Calculations on Y2MnNi2 (Cmce, no. 64) with r2SCAN meta-GGA yield an E(lowest non-altermagnetic order) − E(lowest altermagnetic order) of -7.4 meV per magnetic atom. With r²SCAN+rVV10, we obtain for Mg4TeSe3 (R3m, no. 160) a mean atomic volume of 27.8 Å³/atom. With AFQMC on the volume (with the RPA's size correction), we obtain for NaPF6 (Fm-3m, no. 225) an AFQMC atomic volume of 14.76 Å³/atom and an AFQMC volume correction of 1.1 %. As measured, NaPF6 (Fm-3m) has a volume of 13.79 Å³/atom (diffraction). With r2SCAN meta-GGA, we obtain for Be3PN (R3c) a formation energy of -0.40 eV atom⁻¹. With r2SCAN meta-GGA, we obtain for Ta3V (R-3m, no. 166) a volumetric mass density of 14.31 g/cc, an E_hull (compound itself excluded from the hull) of 100 meV per atom, a cohesive energy Ec of 7.09 eV atom⁻¹ and a density of states at the Fermi energy of 0.86 per eV per atom. With r²SCAN+U, we obtain for NiAl2O5 (C2/m, no. 12) a mean atomic volume of 9.7 Å³/atom. With r²SCANh, we obtain for FeRhO3 (P6_3/mmc, no. 194) a net spin moment of 0.00 μB per atom. With r²SCAN+rVV10, we obtain for Bi2HgSe4 (R-3m, no. 166) a computed energy gap of 0.49 eV. With r2SCAN meta-GGA, we obtain for ScRu3Ge (Pnma) a net spin moment of 0.00 μB per atom. With r²SCAN+rVV10, we obtain for Ni3PdSb3 (C2/c, no. 15) a mean atomic volume of 16.5 Å³/atom. Calculations on LaMoN3 (Pna2_1, no. 33) with r2SCAN meta-GGA yield an incompressibility of 153 GPa. Calculations on MnGeO3 (P6_3/mmc, no. 194) with r2SCAN meta-GGA yield a net spin moment of 0.00 μB per atom. Calculations on Fe2Co3Sn (P4/nmm, no. 129) with r2SCAN meta-GGA yield a shear elastic modulus of 96 GPa and a modulus of elasticity of 245 GPa. Calculations on Sr2Mn(CO3)F5 (P2_1/c, no. 14) with r²SCAN+U (remark: the magnetic order is undecided) yield a largest site-resolved magnetic moment of 3.34 μ_B, a μ_0M_s of 0.29 T and a ferromagnetic stabilization energy relative to the lowest competing magnetic order of 0.0 meV per magnetic atom. With DFT (PBEsol), we obtain for orthorhombic CrN (Pmmn, no. 59) a largest site-resolved magnetic moment of 1.87 μ_B, a μ_0M_s of 0.00 T, a spin polarization ratio at the Fermi energy (absolute value) of 0.00 % and a ferromagnetic stabilization energy relative to the lowest competing magnetic order of -265 meV per magnetic atom. As measured, CrN (orthorhombic, Pnma) has an ordered moment of 2.4 μB (for Cr). With r2SCAN meta-GGA, we obtain for ZrMn2Fe6 (I4_1/amd, no. 141) a mean atomic volume of 13.6 Å³/atom.